rock-salt europous oxide by PBE0 → elastic constant C33 188 GPa, elastic constant C44 56.6 GPa, elastic constant C66 56.6 GPa [experiment: C44 = 54.2 GPa (single crystal, 78 K, ultrasonic velocities)]